Simulation summary

rocksalt cadmium selenide was studied in PET-MAD-S 1.6 (machine-learned potential), where its average volume per atom equals 23 Å3/atom. Experiment gives CdSe (P63mc) a volume of 28.05 Å³/atom (diffraction).
51R-silicon carbide was studied in Tersoff (force field), where its average volume per atom equals 10 Å3/atom. When it is measured, the volume is 10.34 Å³/atom (51-layer polytype, diffraction).
Within MACE-MPA-0 (machine-learned potential), CdHgPCl in Pmm2 (+1.2% biaxial strain in the (010) plane) is found to have an average volume per atom of 30 Å3/atom.
BeZnSeTe in P3m1 was studied in GGA-PBE, where its average volume per atom equals 23 Å3/atom.
Within r2SCAN+D3(BJ), Na₂LiSbO₄ in P6̄m2 (+1% biaxial strain in the (0001) plane) is found to have an average volume per atom of 13 Å3/atom.
Within r²SCAN, Ruddlesden-Popper Sr2ZrO4 in I4/mmm is found to have an average volume per atom of 16 Å3/atom.
GeY₂Sb₂Te₇ in P3m1 was studied in DFT-LDA, where its average volume per atom equals 30 Å3/atom.
half-Heusler lanthanum platinum bismuthide was studied in GGA-PBEsol, where its average volume per atom equals 27 Å3/atom.
ordered Sn₀.₁Ge₀.₉ in Imm2 (+0.8% uniaxial strain along [001]) was studied in DFT-LDA, where its average volume per atom equals 24 Å3/atom.
Ti₃InN in Pm3̄m (+1.5% uniaxial strain along [110]) was studied in r²SCAN, where its average volume per atom equals 15 Å3/atom.
Within r²SCAN, ordered GaSb₀.₂₅As₀.₇₅ in P3m1 is found to have an average volume per atom of 24 Å3/atom.
Within GGA-PBE, ordered Ge₀.₅Si₀.₅O₂ in C2 (-1.6% biaxial strain in the (001) plane) is found to have an average volume per atom of 15 Å3/atom.
Within rigid-ion Morse (force field), MgCo3O4 in P2/m (-3.6% uniaxial strain along [010]) (remark: doubtful) is found to have an average volume per atom of 9 Å3/atom.
Within PBE+D3, ordered GaP₀.₇₅As₀.₂₅ in Amm2 is found to have an average volume per atom of 21 Å3/atom.
chalcopyrite BeSiAs2 in I-42d was studied in MS2, where its average volume per atom equals 19 Å3/atom.
cubic sodium molybdate was studied in PBEsol+U, where its average volume per atom equals 13 Å3/atom. Experimentally, it has a volume of 13.50 Å³/atom (298 K, diffraction).
Within PET-OMat-S+D3(BJ) (machine-learned potential), cubic zinc sulfide (+1.2% biaxial strain in the (001) plane) is found to have an average volume per atom of 20 Å3/atom. In the lab, unstrained ZnS (F-43m) shows a volume of 20.51 Å³/atom (diffraction).
Within DFT-LDA, Ti in Fm-3m is found to have an average volume per atom of 16 Å3/atom. In experiments on Ti (P63/mmc), the volume is 17.64 Å³/atom (diffraction).
Within GGA-PBE, Na₂FBr in Pmmn (-1.6% biaxial strain in the (100) plane) is found to have an average volume per atom of 20 Å3/atom.
Be₁₂V in I4/mmm (-0.5% biaxial strain in the (001) plane) was studied in GGA-PBEsol, where its average volume per atom equals 8 Å3/atom.
Within CHGNet 0.3.0 (machine-learned potential), In2GaAlSe6 in R3 (+2% uniaxial strain along [0001]) is found to have an average volume per atom of 24 Å3/atom.
Within revPBE+D3(BJ), rubidium telluride in P6₃/mmc (at 1.5 GPa) is found to have an average volume per atom of 38 Å3/atom.
Within GGA-PBE, Hg₆S₃Te₂Se in P31m (remark: doubtful) is found to have an average volume per atom of 31 Å3/atom.
Within PET-OMat-S (machine-learned potential), Ga₃PAs₂ in P3m1 (at 2 GPa) is found to have an average volume per atom of 22 Å3/atom.
LaAuO₂ in R3̄m was studied in GGA-PBE, where its average volume per atom equals 20 Å3/atom.
Hf₂CN in R3̄m (-1% biaxial strain in the (0001) plane) was studied in MACE-MPA-0 (machine-learned potential), where its average volume per atom equals 12 Å3/atom.
Within GGA-PBEsol, BaBiO₂Br in I4mm is found to have an average volume per atom of 22 Å3/atom.
V₃CrO₈ in C2/m (+1.5% biaxial strain in the (100) plane) was studied in PET-OMat-S (machine-learned potential), where its average volume per atom equals 10 Å3/atom.
Pd₃Ni₃GeSi₂ in P6̄ (at 16 GPa) was studied in GGA-PBEsol, where its average volume per atom equals 12 Å3/atom.
NbMoSSe₃ in P3m1 was studied in GFN1-xTB (tight binding), where its average volume per atom equals 18 Å3/atom.
tetrairon nitride in Pm3̄m was studied in SevenNet-l3i5 (machine-learned potential), where its average volume per atom equals 10 Å3/atom. When Fe4N (P-43m) is measured, the volume is 10.89 Å³/atom (diffraction).
Within PET-MAD-S 1.6 (machine-learned potential), Ge2BiSbTe5 in Cm (-2.25% biaxial strain in the (001) plane) is found to have an average volume per atom of 32 Å3/atom.